Computed values

## Mg3Se2S (Cc)
hybrid DFT (HSE06) results
calculated smallest valence-to-conduction band separation at the same k-point: 3.85 eV
calculated energy gap including spin-orbit interaction: 3.75 eV

## ScCu (Pnma), (102) face
DFT (r2SCAN) results
specific surface energy: 1.4 J/m²

## Y3VO6 (R-3)
r²SCAN+U results
ρ_calc: 5.05 g cm⁻³
formation energy with respect to competing phases: 22 meV per atom

## Ba8Br15 (Pm)
r²SCAN+rVV10 results
mean atomic volume: 34 Å³/atom

## Pb8Zr5Ti3O24 (Pm), Sb on Ti's site
r²SCAN, against HSE06's band edges results
donor CTL below the CB minimum: 0.96 eV
energy of the defect's acceptor level (E_VBM = 0): 2.67 eV
depth ΔE of the deepest defect level from the closer of Ec and Ev: 0.96 eV
defect-related photoluminescence (PL) peak energy: 2.16 eV
classical energy barrier to non-radiative capture at the defect: 1.47 eV

## SrHg2O2Cl2 (P2_1/c)
DFT (r2SCAN) results
heat of formation: -1.5 eV atom⁻¹

## YPdCd2 (Cmcm), (010) surface
DFT (r2SCAN) results
r2SCAN E_ads(N2, molecular): -0.79 eV

## NiIr2O6 (P321)
DFT (r2SCAN) results
heat of formation: -0.9 eV atom⁻¹

## brannerite-type ZnV2O6 (C2/m)
r²SCAN+U results
incompressibility: 63 GPa
lab value: bulk modulus = 129 GPa (monoclinic ambient phase, 300 K, high-pressure synchrotron powder XRD)

## Ta3Al2N (P4_132), (310) face
DFT (r2SCAN) results
E_vac − EF: 4.1 eV

## CoTeO4 (P2_1/c)
DFT (r2SCAN) results
elongation of the equilibrium crystal habit: 1.31
flatness of the Wulff construction: 1.02
area fraction of the dominant facet family in the Wulff shape: 45 %
area-averaged γ of the equilibrium crystal shape (ECS): 0.913 J/m²
formation energy of a 5 nm nanoparticle: -1.052 eV atom⁻¹
particle sphericity from the Wulff construction: 0.91

## Y3GeN2 (P6_3/mmc), (10-10) face
DFT (LDA) results
E_vac − EF: 2.9 eV

## Cs2V5O13 (I4mm)
r²SCAN+U results
heat of formation: -2.4 eV atom⁻¹

## KAu31S16 (R-3m), (01-15) face
DFT (r2SCAN) results
remark: may be polar
specific surface energy: 0.5 J/m²

## Hg2CdTe3 (Cc)
derived from HSE06, and from the study of doping limits (r²SCAN+rVV10, against HSE06's band edges) results
energy difference between the n-type and p-type doping limits: 1.22 eV

## orthorhombic Sc2Mo3O12
DFT (r2SCAN) results
calculated smallest valence-to-conduction band separation at the same k-point: 4.14 eV

## In2TeSe4 (I4/m), P_Se defect
r²SCAN+rVV10, against HSE06's band edges results
donor CTL below the CB minimum: 1.47 eV
energy of the defect's acceptor level (E_VBM = 0): 0.60 eV
depth ΔE of the deepest defect level from the closer of Ec and Ev: 0.60 eV

## Nb2Fe3Co (P6_3/mmc), (10-10) face
DFT (r2SCAN) results
remark: on (10−10), next to Fe and Nb
dissociative chemisorption energy of H2O with fragments on neighbouring sites at the r²SCAN level: -2.63 eV

## ScMo2O6 (P4_2/mnm), (101) face
DFT (r2SCAN) results
specific surface energy: 1.0 J/m²

## Y(SeO3)F (P2_1/c)
r²SCAN+rVV10 results
ρ_calc: 4.91 g cm⁻³
formation energy with respect to competing phases: -9 meV per atom
cohesive energy: 5.36 eV atom⁻¹

## Sr3CuGa2 (C2/c)
DFT (r2SCAN) results
elastic shear modulus: 15 GPa
modulus of elasticity: 40 GPa

## As2Te2Se (R-3m), F_i defect
the study of a defect (r²SCAN+rVV10, against HSE06's band edges) results
formation energy of the defect with the Fermi level at mid-gap, under growth conditions that favour it: 1.13 eV
midgap interstitial formation energy E_form relative to the elemental phase: -1.93 eV

## BaCaPrBiO6 (P-1)
hybrid DFT (HSE06) results
remark: 4f levels left out
calculated energy band gap: 3.5 eV

## MgAu2 (Cmcm)
DFT (r2SCAN) results
net magnetization: 0.0 μB/atom